Computed values

HSE06 gives TiNi martensite (+2.4% shear strain between [100] and [010]) a calculated VBM–CBM gap of 0.00 eV. As measured, unstrained TiNi (martensite, P21/m) has a band gap of 0 eV (metallic, no gap).
r2SCAN gives MgCdHg2Te4 (space group Cm) an atomic volume of 35.0 Å³ per atom.
SevenNet-0 (machine-learned potential) predicts that strontium carbonate (space group C2/m, No. 12) has an atomic volume of 14.0 Å³ per atom. In experiments on SrCO3 (Pnma), the volume is 12.84 Å³/atom (diffraction).
LDA gives cesium rubidium telluride (Cs3RbTe2) (space group P-4m2, No. 115) (+0.75% biaxial strain in the (001) plane) a strain energy of 0.345 meV/atom and an average in-plane normal stress (+ tensile, − compressive) of 0.150 GPa.
PBEsol predicts that Co4P4Se3S (space group R3, No. 146) has a directional harmonic mean hole mass ⟨1/mh*⟩⁻¹ of 0.424 m_0, a modulus of rigidity (Hill average) of 123.6 GPa, an isotropic Young's modulus in the Voigt–Reuss–Hill (VRH) scheme of 296.3 GPa, a maximum phonon frequency at Γ (simulation cell) of 420.5 cm^-1, an E_mix (ref. CoPS and CoPSe, both P213) of 11.52 meV/atom and a Poisson's ratio (Voigt–Reuss–Hill average) of 0.199.
r2SCAN predicts that Mg2Cd2ZnS5 (space group Imm2) has an atomic volume of 23.1 Å³ per atom.
optPBE-vdW predicts that A15 vanadium-gallium (+3% biaxial strain in the (001) plane) has an atomic volume of 14.1 Å³ per atom.
PBEsol gives SnSiO4 (space group Cmmm, No. 65) (-4.5% biaxial strain in the (001) plane, other dimensions held) a strain energy of 78.48 meV/atom and an average in-plane normal stress (+ tensile, − compressive) of -31.21 GPa.
TPSS gives magnesium palladium oxide (MgPdO3) (space group R-3, No. 148) (remark: doubtful: it includes the strain energy of another functional's geometry) an enthalpy of formation of -1.37 eV atom⁻¹.
r2SCAN gives CaSrB4C4 (space group I422, No. 97) an atomic volume of 11.3 Å³ per atom.
PET-OMAD-S (machine-learned potential) gives hafnium tin sulfide (Hf3SnS8) (space group P2, No. 3) a modulus of rigidity (Hill average) of 38.10 GPa, an isotropic Young's modulus in the Voigt–Reuss–Hill (VRH) scheme of 98.41 GPa, a maximum phonon frequency at Γ (simulation cell) of 387.8 cm^-1, an E_mix (ref. SnS2 and HfS2, both Pbcn) of 4.337 meV/atom, a Poisson's ratio (Voigt–Reuss–Hill average) of 0.292 and a vL (polycrystal) of 4.695 km s⁻¹.
PBEsol gives FeCu2In4 intermetallic (space group I4/mmm, No. 139) (remark: not the ground state) a compression modulus of 94 GPa.
SOGGA gives GaInZnS3Te (space group P1, No. 1) an electron effective mass of 0.17 m_0.
PBEsol predicts that TiGa2Al intermetallic (space group I-4m2, No. 119) has an orientationally averaged ρλ figure of merit of 14.26 10⁻¹⁶ Ω m², a resistivity–mean free path product in the basal plane of 13.68 10⁻¹⁶ Ω m², a ρ0 × λ (∥ c) of 15.57 10⁻¹⁶ Ω m², a Poisson's ratio (Voigt–Reuss–Hill average) of 0.196, a vL (polycrystal) of 6.277 km s⁻¹ and a vt (polycrystal) of 3.859 km s⁻¹.
LDA gives Cd4RbP2As (space group P4/mmm, No. 123) an atomic volume of 24.3 Å³ per atom.
r2SCAN gives aluminum niobate (space group I4_1md, No. 109) (+1.5% shear strain between [001] and [100]) a strain energy of 0.881 meV/atom and a shear stress component of 1.824 GPa.